Task: estimate the PET-OMat-S (machine-learned potential) result for PtCo3Ge2Si2 [Pm, No. 6] (remark: without LO-TO splitting).
Answer: ω_max(Γ) 397 cm⁻¹

Q: What does GGA-PBEsol give for MgZn3O4 [P3m1, No. 156] (-2% (0001) biaxial strain)?
A: The average volume per atom is 11.6 A^3/atom.

Q: What does GGA-PBEsol give for Rb2CaH4 [I4/mmm, No. 139] (-3% (110) biaxial strain, out-of-plane dimension fixed)?
A: The calculated E_gap is 3.08 eV.

Q: What does GGA-PBEsol give for FePt3 [P4/mmm, No. 123] (at p = 6 GPa)?
A: The average volume per atom is 14.0 A^3/atom.
In experiments on FePt3 (Pm-3m) at ambient pressure, the volume is 14.42 Å³/atom (diffraction).

Task: estimate the r²SCAN result for InGa2AlO6 [R3, No. 146] (uniaxial ε_[1-100] = +1%, ε⊥ = 0).
Answer: conduction-band effective mass 0.26 m₀

Task: estimate the GGA-PBE result for orthorhombic nickel monogermanide [Pnma, No. 62] (+0.8% (001) biaxial strain).
Answer: N(E) within ~0.2 eV of EF 0.284 states/eV per atom, strain energy per atom 1.080 meV per atom and average in-plane stress (tensile positive) 1.737 GPa

Q: What does r²SCAN give for a sheet of Sb4Se3Te3 (remark: doubtful)?
A: The directionally averaged hole effective mass (harmonic mean) is 1.012 m₀.

Task: estimate the PET-MAD-S 1.6+D3(BJ) (machine-learned potential) result for La2SSe2 [P-6m2, No. 187] (-2.4% (10-10) biaxial strain).
Answer: strain energy per atom 7.984 meV per atom and average in-plane stress (tensile positive) -1.644 GPa

Task: estimate the GGA-PBEsol result for Na2AgAl3O6 [C2/m, No. 12] (C2/m ordering, 56% unlike pairs).
Answer: calculated E_gap 2.19 eV

Task: estimate the PW91 result for SbFeO3 [R3c, No. 161] (spin polarization neglected) (remark: doubtful: it includes the strain energy of another functional's geometry).
Answer: ΔE relative to the FM-initialized calculation 147.8 meV per Fe atom

Q: What does GGA-PBEsol give for In2GaTe2Se [Immm, No. 71] (at p = 2 GPa)?
A: The N(E) within ~0.2 eV of EF is 0.343 states/eV per atom.

Q: What does LDA give for Cd4ZnS5 [Imm2, No. 44]?
A: The conduction-band effective mass is 0.10 m₀.

Task: estimate the PBE+D3 result for cubic aluminum monophosphide (-1% (001) biaxial strain).
Answer: ⟨ε∞⟩ 8.104, n_avg (long-wavelength limit, mean over directions) 2.847 and birefringence n∥ − n⊥ relative to the optic axis 0.019
In experiments on unstrained AlP (F-43m), the electronic permittivity is 7.5 (300 K). In experiments on unstrained AlP (sphalerite, F-43m), the refractive index is 3.1 (298 K, far infrared, below TO phonon (static)).

Q: What does GGA-PBEsol give for Sn3Si7C2 [P3m1, No. 156]?
A: The average volume per atom is 20.9 A^3/atom.

Task: estimate the PBE+rVV10L result for ScNbO4 (scandium orthoniobate) [Pmn2_1, No. 31] (at the lattice parameters of YNbO4).
Answer: calculated minimum vertical band gap 2.926 eV
As measured, unstrained ScNbO4 (monoclinic wolframite-type, P2/c) has a band gap of 4.8 eV (powder, UV-vis diffuse reflectance).

Q: What does GFN1-xTB (tight binding) give for GeSi2N4 [R3m, No. 160] (under uniaxial strain of +1.5% in the [0001] direction)?
A: The average volume per atom is 9.5 A^3/atom.

Task: estimate the GFN1-xTB (tight binding) result for MoSSe [P3m1, No. 156] (remark: doubtful: it relaxed to a cell whose proportions differ from the given one's by over 8%).
Answer: average volume per atom 19.0 A^3/atom

Task: estimate the r2SCAN0 result for rutile HfO2 [P42/mnm].
Answer: calculated E_gap 6.77 eV
Experiment gives HfO2 (amorphous) a band gap of 5.7 eV (electron energy loss spectroscopy).

Q: What does AM05 give for hcp metallic silver [P6_3/mmc, No. 194] (remark: doubtful)?
A: The average band velocity magnitude at EF is 12.43 10⁵ m/s.

Q: What does GGA-PBE give for Ca2Mn2Ga [C2/c, No. 15]?
A: The net spin moment is 0.00 μB per atom.

Q: What does GGA-PBE give for RuSi (ruthenium monosilicide) [Fm-3m, No. 225] (at p = 4.5 GPa) (remark: doubtful)?
A: The N(E) within ~0.2 eV of EF is 0.266 states/eV per atom and the average band velocity magnitude at EF is 3.263 10⁵ m/s.

Task: estimate the GGA-PBEsol result for BaMoS4 [I4_1/a, No. 88] (under uniaxial strain of -1% in the [001] direction).
Answer: directionally averaged hole effective mass (harmonic mean) 1.073 m₀, strain energy per atom 0.320 meV per atom and uniaxial stress σ (positive in tension) -0.327 GPa

Q: What does rVV10 give for CrBr2 [P42/mnm] (at 3 GPa)?
A: The N(E) within ~0.2 eV of EF is 0.316 states/eV per atom, the spin polarisation near the Fermi level is 100 %, the maximum atom-resolved spin moment is 3.527 μ_B and the H − H(C2/m) is 3.86 meV per atom.

Task: estimate the SevenNet-l3i5 (machine-learned potential) result for GaSb (gallium(III) antimonide) (-1% (001) biaxial strain) (remark: without LO-TO splitting).
Answer: ω_max(Γ) 178 cm⁻¹
Measurements on unstrained GaSb (zinc blende, F-43m) find a highest zone-centre phonon of 225.6 cm⁻¹ (Raman scattering).